{"compound": "SrS3", "space_group": "Aea2", "method": "diffusion Monte Carlo on cohesion (with LDA's fixed nodes, against r2SCAN)", "DMC correction to the cohesive energy [eV per atom]": -0.07}
{"compound": "CuTe2", "space_group": "C2/m", "method": "r2SCAN+rVV10", "net magnetization [μ_B/atom]": 0.00}
{"compound": "ordered Ge0.125Si0.875(031) slab", "space_group": "P1", "method": "r2SCAN meta-GGA", "remark": "may be polar", "surface energy [J/m2]": 1.60}
{"compound": "α-SnS", "space_group": "Pnma", "system": "scheme: MBD-FI, parts: layers", "method": "HSE06+TS (on r2SCAN+rVV10's structures)", "exfoliation energy from HSE06 with the Tkatchenko–Scheffler correction [meV Å⁻²]": 33.0}
{"compound": "karrooite (Ti2MgO5)", "method": "HSE06 hybrid DFT", "calculated minimum direct energy gap [eV]": 4.53, "experiment": "band gap = 3.6 eV (298 K)"}
{"compound": "CrTi4C4", "space_group": "I4/m", "method": "r2SCAN meta-GGA", "net magnetization [μ_B/atom]": 0.00}
{"compound": "SiTeS", "space_group": "P2_1/c", "method": "HSE06 hybrid DFT", "calculated energy band gap [eV]": 2.67}
{"compound": "Co3Fe2Mn(102) slab", "space_group": "P4/mmm", "method": "r2SCAN meta-GGA", "surface energy [J/m2]": 2.79}
{"compound": "SrAuP", "space_group": "P63/mmc", "method": "r2SCAN+rVV10", "cell volume per atom [A^3/atom]": 22.8}
{"compound": "SnIn4Co2Hf4", "space_group": "P2/m", "method": "r2SCAN meta-GGA", "net magnetization [μ_B/atom]": 0.00}
{"compound": "In2Co", "space_group": "Fm-3m", "method": "DFT (PBEsol)", "shear modulus [GPa]": 41, "modulus of elasticity [GPa]": 109}
{"compound": "W3CrB3", "space_group": "Cmcm", "method": "r2SCAN meta-GGA", "bulk elastic modulus [GPa]": 349}
{"compound": "ScRhTe", "space_group": "F-43m", "method": "a photovoltaic cell's simulation (drift-diffusion, with HSE06's gap and AMSET on r2SCAN's bands)", "ηPV (520 nm laser illumination) [%]": 18.4, "J–V curve fill factor at a laser wavelength of 520 nm [%]": 76, "Jsc/Pin (520 nm laser) [mA/W]": 418, "PV cell open circuit voltage under laser light (λ = 520 nm) [V]": 0.58}
{"compound": "Ag2GeS3", "space_group": "Cmc2_1", "method": "HSE06, with r2SCAN's spin-orbit correction", "calculated bandgap of the PV cell absorber [eV]": 1.63, "experiment": "band gap = 1.98 eV (optical absorption edge)"}
{"compound": "IrLaO5", "space_group": "P-1", "method": "r2SCAN meta-GGA", "remark": "the magnetic order is undecided", "largest local moment [Bohr magnetons]": 0.59, "volume magnetization μ0M [T]": 0.00, "magnitude of the spin polarisation of the Fermi-level density of states [%]": 0.00, "energy by which FM order is favored over the best competing order [meV per magnetic atom]": -2}
{"compound": "ZnAl2Se2S2", "space_group": "Imma", "method": "AFQMC on the volume (with the RPA's size correction)", "V_AFQMC [A^3/atom]": 19.36, "auxiliary-field quantum Monte Carlo correction to the volume [%]": -0.8, "bulk modulus K calculated with AFQMC [GPa]": 87}
{"compound": "V4SiSb2", "space_group": "I4/mcm", "method": "r2SCAN meta-GGA", "ΔHf [eV per atom]": -0.40}
{"compound": "cryolite-type ScNa3Cl6", "method": "the RPA on the volume (on PBEsol's orbitals)", "RPA equilibrium volume [A^3/atom]": 23.21}
{"compound": "KNaSO4", "space_group": "P3m1", "method": "r2SCAN meta-GGA", "bulk elastic modulus [GPa]": 40}
{"compound": "Li2(BF4)F", "space_group": "I41/amd", "method": "HSE06 hybrid DFT", "calculated energy band gap [eV]": 10.16}
{"compound": "AgMgLa", "space_group": "P-62m", "method": "revTPSS", "net magnetization [μ_B/atom]": 0.00}
{"compound": "Mg3BN3", "space_group": "P4/mmm", "method": "r2SCAN meta-GGA", "net magnetization [μ_B/atom]": 0.00}
{"compound": "IrLa2Ge3", "space_group": "P6/mmm", "method": "r2SCAN meta-GGA", "net magnetization [μ_B/atom]": 0.00}
{"compound": "ilmenite-type ZnGeO3(0001) slab", "space_group": "R-3", "method": "r2SCAN meta-GGA", "VBM depth below vacuum [eV]": 6.73}
{"compound": "chalcopyrite ZnGeP2(213) slab", "method": "r2SCAN meta-GGA", "surface energy [J/m2]": 1.00}
{"compound": "Fe7Al12", "space_group": "P-1", "method": "r2SCAN+DMFT at 600 K with a fixed double counting, paramagnetic", "gap in the paramagnetic DMFT spectral function [eV]": 0.0, "max. local √⟨m_z²⟩ (DMFT) [Bohr magnetons]": 1.92, "long-time μ_loc (DMFT) [Bohr magnetons]": 0.99}
{"compound": "BiIn2P(102) slab", "space_group": "I-42d", "method": "r2SCAN meta-GGA", "surface energy [J/m2]": 0.46}
{"compound": "cubic diamond (C)", "method": "r2SCAN+rVV10", "D_calc [g/cm^3]": 3.54, "decomposition energy ΔEd (compound minus competing phases) [meV/atom]": 72, "E_coh [eV per atom]": 7.64, "experiment": "density = 3.52 g/cm³ (diamond, 300 K), cohesive energy = 715 kJ/mol, or 7.41 eV per atom (diamond)"}
{"compound": "Ba3PdIn2", "space_group": "Pnma", "system": "(100) surface", "method": "r2SCAN meta-GGA", "WF [eV]": 2.43}
{"compound": "IrNiO4", "space_group": "Cmmm", "method": "r2SCAN meta-GGA", "cell volume per atom [A^3/atom]": 10.2}
{"compound": "Al5Mn2", "space_group": "P6_3/mmc", "method": "r2SCAN meta-GGA", "net magnetization [μ_B/atom]": 0.00}
{"compound": "Cd2Ge2Sb3P(001) slab", "space_group": "C2", "method": "r2SCAN+rVV10", "remark": "may be polar", "surface energy [J/m2]": 0.65}